DFT results

Formula & Symmetry & Case & Functional & Result & observed \\
\hline
Hf3N2 & No. 71 & (011) surface plane & r²SCAN & electron work function 3.46 eV & - \\
MgZr2 & No. 166 & (10-11) surface plane & r²SCAN+rVV10 & γ_surf 1.60 J/m^2 & - \\
Li4Sr3Si2N6 & No. 12 & - & r²SCAN+rVV10, without spin-orbit coupling, averaged at 300 K, over all directions & ⟨mh*⟩ 0.91 mₑ & - \\
Ti4GeN3 & No. 194 & (10-10) surface plane, slab: large & r²SCAN & ΔE_H* (r2SCAN) -0.07 eV; ΔE_N* (r2SCAN) -1.01 eV; hydrogen adsorption energy minus nitrogen adsorption energy with the r2SCAN meta-GGA functional 0.939 eV & - \\
TmV3O9 & No. 15 & - & r²SCAN+U & shear modulus of elasticity 19 GPa; elastic modulus 47 GPa & - \\
Mn5Si3-type Nb5Si3 & - & (10-11) surface plane & r²SCAN & electron work function 3.88 eV & - \\
ZnInGaO4 & No. 160 & - & HSE & computed direct band gap 2.99 eV; computed band gap including spin-orbit coupling 2.98 eV & ZnInGaO4 (R-3m): band gap 3.27 eV (powder, optical gap), band gap 3.5 eV (single crystal) \\
WC-type NbN & - & isolated H solute atom & r²SCAN & N-site substitutional solution enthalpy of H 2.52 eV; solution energy of H on the N site at saturation 2.68 eV; volume change per H atom substituting for N 0.6 Å³ & - \\